DFT results

## Ta4Ag7Al29 (P4/mmm, No. 123)
r²SCAN, from the optical spectrum results
intraband plasma frequency: 4.62 eV

## NaSc3S4 (R-3m, No. 166), wavelength: 633, thickness: 10
PBEsol, from the optical spectrum results
intraband plasma frequency: 3.25 eV

## CaHf3N4 (Pm-3m, No. 221)
r²SCAN, from the optical spectrum results
intraband plasma frequency: 6.53 eV

## Y4BiTe3 (Pm-3m), wavelength: 633, thickness: 10
PBEsol, from the optical spectrum results
intraband plasma frequency: 4.83 eV

## LaBiTe5 (Cmcm, No. 63)
r²SCAN+D4, from the optical spectrum results
intraband plasma frequency: 5.40 eV

## BaSeF (C2/m)
r²SCAN, from the optical spectrum results
intraband plasma frequency: 2.76 eV

## Sr4Ta3VO12 (R-3, No. 148)
r²SCAN, from the optical spectrum results
intraband plasma frequency: 1.94 eV

## AlZr6N8 (P3m1, No. 156)
r²SCAN, from the optical spectrum results
intraband plasma frequency: 3.89 eV

## Ti5NbC6 (C2/m)
r²SCAN, from the optical spectrum results
intraband plasma frequency: 4.65 eV

## Sb2Te (P-3m1, No. 164)
r²SCAN+rVV10, from the optical spectrum results
intraband plasma frequency: 4.20 eV

## LiBaTe2 (P4/nmm, No. 129)
r²SCAN+rVV10, from the optical spectrum results
intraband plasma frequency: 4.27 eV

## MgPd2PtAl2 (Pmc2_1, No. 26)
r²SCAN, from the optical spectrum results
intraband plasma frequency: 6.28 eV

## Sc3Zr3TaN8 (P2/m, No. 10)
r²SCAN, from the optical spectrum results
intraband plasma frequency: 4.28 eV

## tantalum(IV) sulfide (TaS2) (P6_3mc, No. 186)
r²SCAN, from the optical spectrum results
intraband plasma frequency: 2.95 eV
experiment: TaS2 (P63/mmc): plasma energy 2.98 eV (single crystal, in the basal plane, in-plane reflectivity)

## Li3Ti4O8 (P-4m2, No. 115), wavelength: 555, thickness: 200
PBEsol, from the optical spectrum results
intraband plasma frequency: 3.48 eV

## Ca5Bi2O5 (P4/mmm, No. 123)
r²SCAN, from the optical spectrum results
intraband plasma frequency: 5.15 eV